{"compound": "Ga2AlN2P", "space_group": "Imm2", "method": "WC", "θ_D from elastic constants [K]": 569.8}
{"compound": "LaTiSiGe2", "space_group": "I-4m2", "method": "PET-OMat-S (machine-learned potential)", "bulk elastic modulus [GPa]": 83}
{"compound": "Sn₂Cu", "space_group": "C2/m", "method": "HSE06 hybrid DFT", "calculated bandgap energy [eV]": 0.00}
{"compound": "tetragonal barium peroxide", "space_group": "I4/mmm", "system": "-0.75% uniaxial strain parallel to [001]", "expt.": "unstrained BaO2 (I4/mmm): highest zone-centre phonon = 843 cm⁻¹ (powder, Raman)", "method": "GGA-PBEsol", "remark": "without LO-TO splitting", "highest Γ-point phonon frequency [cm⁻¹]": 923}
{"compound": "Zn₂CdBeS₄", "space_group": "R3m", "system": "biaxially strained by -3% in the (0001) plane", "method": "GGA-PBEsol", "average volume per atom [A^3/atom]": 18.4}
{"compound": "CdK₂Br₂Cl₂", "space_group": "C2/m", "method": "GGA-PBEsol", "θ_D from elastic constants [K]": 177.4}
{"compound": "SnPbCa₂O₆", "space_group": "P2₁/c", "method": "GGA-PBEsol", "heat of formation [eV/atom]": -2.08}
{"compound": "ordered Mg₁.₇₅Zn₀.₂₅Sn", "space_group": "P4̄3m", "method": "SCAN", "electronic DOS in a window of about ±0.4 eV centered on the Fermi energy [states/eV per atom]": 0.136}
{"compound": "Pt₃SnGe₂", "space_group": "P6/mmm", "system": "at the lattice parameters of SnCo₃Ge₂", "method": "GGA-PBEsol", "electronic DOS in a window of about ±0.2 eV centered on the Fermi energy [states/eV per atom]": 0.526}
{"compound": "Mo₂NbSe₂Te₄", "space_group": "P3m1", "system": "(0001) biaxial strain, ε_∥ = -4.5%, ε_⊥ = 0", "method": "rVV10", "electronic DOS in a window of about ±0.2 eV centered on the Fermi energy [states/eV per atom]": 0.466, "E(ε) − E(0) [meV per atom]": 52.36, "⟨σ_∥⟩ (tension positive) [GPa]": -8.019}
{"compound": "magnesium boron nitride", "space_group": "P4/mmm", "system": "biaxially strained by +1% in the (001) plane", "method": "PBEsol on HSE06 bands+SOC", "direction-averaged μ_e at room temperature [cm² V⁻¹ s⁻¹]": 168.1, "mean mobility of electrons parallel to the strained plane at room temperature [cm² V⁻¹ s⁻¹]": 202.1, "300 K electron mobility, perpendicular to the plane of strain [cm² V⁻¹ s⁻¹]": 100.1}
{"compound": "CS14", "space_group": "R-3m", "system": "at 4.5 GPa", "method": "HSE06+D3", "calculated minimum direct band gap [eV]": 3.302}
{"compound": "GaInAsSb", "space_group": "Pmm2", "method": "HSE06 hybrid DFT", "remark": "doubtful: it includes the strain energy of another functional's geometry", "heat of formation [eV/atom]": -0.28}
{"compound": "Ga₂IrSc", "space_group": "Cmcm", "system": "under uniaxial strain of +3% in the [010] direction, other dimensions fixed", "method": "HSE06 hybrid DFT", "electronic DOS in a window of about ±0.2 eV centered on the Fermi energy [states/eV per atom]": 0.482, "E(ε) − E(0) [meV per atom]": 9.757, "σ_uniaxial (tensile > 0) [GPa]": 5.904}
{"compound": "Hf3ZrTi2Au3Cu3", "space_group": "Cmm2", "system": "-1.2% uniaxial strain along [001]", "method": "GGA-PBEsol", "electronic DOS in a window of about ±0.4 eV centered on the Fermi energy [states/eV per atom]": 0.550, "E(ε) − E(0) [meV per atom]": 0.998, "σ_uniaxial (tensile > 0) [GPa]": -1.527}
{"compound": "ordered Cs₀.₇₅Rb₁.₂₅S", "space_group": "Pm", "method": "DFT-LDA", "calculated minimum direct band gap [eV]": 2.041}
{"compound": "TiZrMgO₅", "space_group": "Cmc2₁", "method": "SevenNet-0+D3(BJ) (machine-learned potential)", "polycrystalline shear wave velocity [km s⁻¹]": 3.764, "θ_D from elastic constants [K]": 540.5}
{"compound": "GaTi₂Sb₃", "space_group": "P4̄m2", "method": "r2SCAN meta-GGA", "average volume per atom [A^3/atom]": 20.3}
{"compound": "AuRbSe₂O₈", "space_group": "P1̄", "method": "GGA-PBEsol", "static relative permittivity": 7.5}
{"compound": "MgZn4Se3Te2", "space_group": "Cm", "method": "r2SCAN meta-GGA", "average volume per atom [A^3/atom]": 25.8}
{"compound": "SnSc₃", "space_group": "P6₃/mmc", "method": "r2SCAN+rVV10", "heat of formation [eV/atom]": -0.51}
{"compound": "AgCo₂Ru", "space_group": "P3m1", "system": "at 9 GPa", "method": "PET-OMat-S (machine-learned potential)", "average volume per atom [A^3/atom]": 12.8}
{"compound": "Sn₃Co₂Mn", "space_group": "Cmmm", "method": "HSE06 hybrid DFT", "remark": "doubtful: it relaxed to a cell whose proportions differ from the given one's by over 8%", "average volume per atom [A^3/atom]": 19.6}
{"compound": "Cu₄PbBaO₆", "space_group": "C2/m", "method": "HSE06 hybrid DFT", "bulk elastic modulus [GPa]": 99}